Calculated properties

B$_{2}$NP (R3m) by PBE → unit cell dimension a 2.915 angstrom, c lattice constant 14.47 angstrom, theoretical density 3.114 g/cm3, nearest-neighbor distance averaged over all atoms 1.694 angstrom, shortest interatomic distance d$_{min}$ 1.583 angstrom
hafnium trisulphide (HfS$_{3}$) (P2$_{1}$/m), tantalum incorporated on the hafnium sublattice, doped at 1 in 8, biaxially strained by +1.5% in the (001) plane by LDA (remark: doubtful: the moment doesn't fit the electron count, so bands are partly filled on this k-mesh) → theoretical largest energy gap near the Fermi level 0.829 eV, theoretical occupied-unoccupied gap 0.000 eV [measured: undoped HfS3 (monoclinic P2_1/m, P21/m): band gap 2.45 eV (single crystal, UV-VIS absorption)]
V3CN2 (P-3m1), neutral V vacancy (next to 6 N), 24-atom cell, from the pure elements by PET-OMat-S (machine-learned potential) → formation enthalpy 1.52 eV
Ga$_{2}$S$_{2}$Te (I4$_{1}$md), arsenic incorporated on the tellurium sublattice, 25% As doping by B3LYP → theoretical occupied-unoccupied gap 1.742 eV, net μ$_{spin}$ per cell 1 Bohr magnetons, maximum local spin moment 0.399 Bohr magnetons